Calculated properties

## Cd2KTe4Y in P-3m1
DFT-HSE06 results
computed smallest valence-to-conduction band separation at the same k-point: 1.97 eV

## BaCuFS in P4/nmm
DFT-r2SCAN results
computed smallest valence-to-conduction band separation at the same k-point: 1.86 eV
lab value: band gap = 3.2 eV (298 K, bulk sample, undoped)

## LiO2Tm in I41/amd
DFT-HSE06 results
remark: 4f levels left out
computed smallest valence-to-conduction band separation at the same k-point: 6.05 eV

## MnNb2S4 in Pc
r²SCAN+rVV10 results
computed smallest valence-to-conduction band separation at the same k-point: 0.95 eV

## Cl6K2Ni in P-3m1
DFT-HSE06 results
computed smallest valence-to-conduction band separation at the same k-point: 1.75 eV

## LaN3Zn3 in P63/mmc
DFT-HSE06 results
computed smallest valence-to-conduction band separation at the same k-point: 1.90 eV
calculated density: 6.69 g/cm3
E_hull (compound itself excluded from the hull): 40 meV atom⁻¹

## CsK2RhF6 in F-43m
DFT-HSE06 results
computed smallest valence-to-conduction band separation at the same k-point: 4.69 eV

## BaPtF6 in R-3
DFT-HSE06 results
computed smallest valence-to-conduction band separation at the same k-point: 4.98 eV

## Ag2ScInS4 in P3m1
DFT-HSE06 results
computed smallest valence-to-conduction band separation at the same k-point: 2.33 eV

## O12Os2Sr3Tc2 in R32
r²SCAN+rVV10 results
computed smallest valence-to-conduction band separation at the same k-point: 0.86 eV

## AgLiMn2O5 in C2/m
DFT-PBEsol results
computed smallest valence-to-conduction band separation at the same k-point: 1.42 eV

## Li2CoSiO4 in Pc
r²SCAN+U results
computed smallest valence-to-conduction band separation at the same k-point: 4.06 eV

## Ca2BN2(N3) in P4/mmm
DFT-HSE06 results
computed smallest valence-to-conduction band separation at the same k-point: 3.44 eV

## monoclinic KClO3 in P21/m
DFT-HSE06 results
computed smallest valence-to-conduction band separation at the same k-point: 7.18 eV
lab value: band gap = 8.0 eV (reflection and photoemission yield spectra)

## FeVF6 in R-3
r²SCAN+U results
computed smallest valence-to-conduction band separation at the same k-point: 1.39 eV

## ilmenite-type BiNaO3
DFT-HSE06 results
computed smallest valence-to-conduction band separation at the same k-point: 2.74 eV
computed band gap with SOC: 2.67 eV
lab value: band gap = 2.6 eV

## BrIIn2 in Amm2
DFT-HSE06 results
computed smallest valence-to-conduction band separation at the same k-point: 1.58 eV

## beta-BaF6Zr
DFT-HSE06 results
computed smallest valence-to-conduction band separation at the same k-point: 8.69 eV

## Cs2PtXe in Fm-3m
DFT-HSE06 results
computed smallest valence-to-conduction band separation at the same k-point: 2.50 eV

## NbO10OsP2 in P-1
DFT-r2SCAN results
computed smallest valence-to-conduction band separation at the same k-point: 1.17 eV

## CuLaOSe in P4/nmm
DFT-HSE06 results
computed smallest valence-to-conduction band separation at the same k-point: 2.72 eV
lab value: band gap = 2.8 eV (ZrCuSiAs type)

## CaRbSb in P4/nmm
DFT-PBE results
computed smallest valence-to-conduction band separation at the same k-point: 1.64 eV

## Cl3Mo in P63/mcm
r²SCANh results
computed smallest valence-to-conduction band separation at the same k-point: 3.06 eV
calculated density: 3.11 g/cm3
lab value: Cl3Mo (monoclinic): density = 3.74 g/cm³ (298 K)

## CrNbO6V in Pna21
r²SCAN+U results
computed smallest valence-to-conduction band separation at the same k-point: 1.11 eV